Calculated properties

Crystal, Space group, Method, Compression modulus [GPa], measured
AuKRbAs, "P2_1/m, no. 11", DFT (PBEsol), 21, -
tetragonal ZrH2, -, DFT (r2SCAN), 139, "bulk modulus 119 GPa (body-centred tetragonal, powder, synchrotron X-ray diffraction in diamond anvil cell)"